First-principles data

## IrTiSi2 (0 1 0) (Pmc2_1), 14.0 Å thin film
r2SCAN+rVV10 results
remark: doubtful: it includes the strain energy of another functional's geometry
E_surf: 1.91 J/m2

## ordered Mg0.75Cd0.25Te (P-43m)
HSE06@PBE results
theoretical largest eigenvalue gap in the neighborhood of the Fermi level: 2.539 eV
theoretical E_LUMO − E_HOMO: 2.539 eV
experiment: Mg0.75Cd0.25Te (alloy, F-43m): band gap = 2.8 eV (film)

## Al2CS (11-20) (R-3m), 9.6 Å thin film
rev-vdW-DF2 results
E_surf: 1.69 J/m2

## CuPN2 (I-42d), (110) surface, 9.3 Å film
HSE results
theoretical energy gap: 3.00 eV

## cubic HfSrO3 (Pm-3m)
GGA-PBEsol results
average high-frequency dielectric constant: 4.430
directionally averaged long-wavelength refractive index: 2.105
extraordinary minus ordinary refractive index: 0.000

## altaite (PbTe), (0 0 1) surface, 6.4 Å thin film
PW91 results
electron affinity χ: 3.11 eV
experiment: PbTe (cubic, Fm-3m): electron affinity = 4.6 eV (298 K)

## CoCd3Se3S (Amm2)
PET-OMat-S (machine-learned potential) results
transverse acoustic velocity vT in polycrystalline form: 1.828 km s⁻¹
elastic Debye temperature θD: 204.6 K

## GaTlSeTe (P-6m2), Ge at the Ga position, 1/8 substitution
PBE+D3(BJ) results
theoretical E_LUMO − E_HOMO: 0.000 eV